DFT results

In$_4$SbAs$_3$ (No. 156) ((0001)-plane biaxial strain: +0.8%) was studied in PBEsol0, where its calculated minimum direct energy gap equals 0.696 eV. beta-Si3N4 (P63/m) (-2% uniaxial strain along [1-100]) was studied in PBE0@PBE, where its calculated minimum direct energy gap equals 6.620 eV. Measurements on unstrained Si3N4 (cubic spinel, Fd-3m) find a band gap of 4.8 eV (powder, soft X-ray absorption and emission spectroscopy).